hafnium indium carbide MAX phase (space group #194); HSEsol; a 3.292 Å; c-axis lattice parameter 14.693 Å [measured: a = 3.31 Å (powder, X-ray diffraction)]
AgAsSe2 (space group R-3m); AM05; a 3.866 Å; c-axis lattice parameter 19.126 Å [measured: a = 3.915, c = 20.376 Å (diffraction)]
CoSn-type RhPb; PBE+D3; volume 20.9 Å³ per atom [measured: volume = 20.61 Å³/atom (diffraction)]
Bi12GeO20 (space group I23); optB86b-vdW; elastic stiffness constant C33 126 GPa; elastic stiffness constant C44 26.8 GPa; elastic stiffness constant C66 26.8 GPa [measured: C44 = 25.5 GPa (single crystal, constant electric field)]
BaCuTeF (space group #129); r²SCAN; volume 23.0 Å³ per atom
monoclinic europium orthophosphate; GGA-PBEsol; elastic stiffness constant C33 172 GPa; elastic stiffness constant C44 50.9 GPa; elastic stiffness constant C66 48.0 GPa
lanthanum(III) phosphate (space group #14); B3LYP; formation energy per atom -3.27 eV/atom [measured: formation enthalpy = -1994 kJ/mol (powder, 298 K, oxide melt solution calorimetry)]
titanium carbosilicide MAX phase; r2SCANh; bulk modulus B 201 GPa [measured: bulk modulus = 206 GPa (MAX phase)]
KNb3O8 (space group Cmcm); PBE+D3 (remark: the highest of several in any direction); ωLO(Γ) 978 cm-1
double perovskite barium zinc tungstate; PBE+D3; electronic dielectric constant 4.92
2H-MoSe2 (space group P63/mmc); B3LYP (remark: it relaxed far from the starting structure); calculated direct gap Eg^dir 2.15 eV [measured: smallest direct gap = 1.55 eV (single crystal, 300 K, A exciton transition energy, exciton binding not added, piezoreflectance)]
niobium(V) fluoride (space group #12); BLYP (remark: it relaxed far from the starting structure); volume 72.8 Å³ per atom [measured: volume = 14.72 Å³/atom (diffraction)]
CsGdCdSe₃ (space group #63); optB88-vdW; volume 31.9 Å³ per atom [measured: volume = 31.48 Å³/atom (153 K, diffraction)]
K₂EuSiSe₅ (space group #14); r2SCAN+rVV10; spin moment per Eu atom 6.83 μ_B
Cu12Sb4S13 (space group I-43m); HSE06+D3; volume 18.3 Å³ per atom [measured: volume = 19.00 Å³/atom (295 K, diffraction)]
cubic sodium wolframate; PBE0; calculated band-gap energy 7.45 eV